LuAlO3 (LuAP) (R32, #155), P substituting for O (P_O) (next to 2 Al and 2 Lu), 16.7% P substitution / LAK / computed maximum bandgap in the neighbourhood of the Fermi energy 1.660 eV / computed gap between the highest occupied and lowest unoccupied levels 1.213 eV
ThBaBr6 (Pmma, #51), La substituting for Th (La_Th), substituted fraction x = 1/4 / r²SCAN+D3(BJ) / computed maximum bandgap in the neighbourhood of the Fermi energy 2.991 eV / computed gap between the highest occupied and lowest unoccupied levels 0.000 eV
Mg6S5Se (P3m1, #156), As substituting for Se (As_Se), substituted fraction x = 1/4 / r2SCAN meta-GGA (remark: doubtful: the moment doesn't fit the electron count, so bands are partly filled on this k-mesh) / computed maximum bandgap in the neighbourhood of the Fermi energy 2.289 eV / computed gap between the highest occupied and lowest unoccupied levels 0.000 eV
ZnSn3O4 (P-1, #2) / HSE06 hybrid DFT / computed maximum bandgap in the neighbourhood of the Fermi energy 1.555 eV / computed gap between the highest occupied and lowest unoccupied levels 1.555 eV
Mo2W2Se7Te (P3m1, #156) / GFN1-xTB (tight binding) / computed maximum bandgap in the neighbourhood of the Fermi energy 0.835 eV / computed gap between the highest occupied and lowest unoccupied levels 0.835 eV
kyanite (Al2SiO5) (P-1, #2), neutral missing Al atom (v_Al) (site 3 of 4), cell size N_atoms = 32 / r2SCAN meta-GGA / computed maximum bandgap in the neighbourhood of the Fermi energy 5.436 eV / computed gap between the highest occupied and lowest unoccupied levels 0.000 eV; vs measured: undoped Al2SiO5 (kyanite, P-1): band gap 9.4 eV (300 K, normal-incidence specular reflectance)
Mo2S3Se (P3m1) / HSE03 / computed maximum bandgap in the neighbourhood of the Fermi energy 1.128 eV / computed gap between the highest occupied and lowest unoccupied levels 1.128 eV; vs measured: Mo2S3Se (alloy, P63/mmc): optical gap 1.79 eV (1 layer, photoluminescence)
W2S3Se (P3m1) / B3LYP / computed maximum bandgap in the neighbourhood of the Fermi energy 1.880 eV / computed gap between the highest occupied and lowest unoccupied levels 1.880 eV
wurtzite lithium fluoride (P63mc, #186) / HSE06@PBE / computed maximum bandgap in the neighbourhood of the Fermi energy 9.947 eV / computed gap between the highest occupied and lowest unoccupied levels 9.947 eV; vs measured: LiF (Fm-3m): band gap 13.7 eV (single crystal, optical absorption)
Al2InN3 (P3m1, #156), neutral F in an interstitial position (F_i), cell size N_atoms = 36 / DFT (PBEsol) / computed maximum bandgap in the neighbourhood of the Fermi energy 1.483 eV / computed gap between the highest occupied and lowest unoccupied levels 0.000 eV
3R-tungsten disulfide, Sb substituting for S (Sb_S) (site 1 of 2), 4.17% Sb substitution / PW91 / computed maximum bandgap in the neighbourhood of the Fermi energy 0.803 eV / computed gap between the highest occupied and lowest unoccupied levels 0.000 eV; vs measured: undoped WS2 (3R, R3m): optical gap 2.07 eV
PbZrBa2O6 (Fm-3m, #225) / HSE06@PBE / computed maximum bandgap in the neighbourhood of the Fermi energy 4.040 eV / computed gap between the highest occupied and lowest unoccupied levels 4.040 eV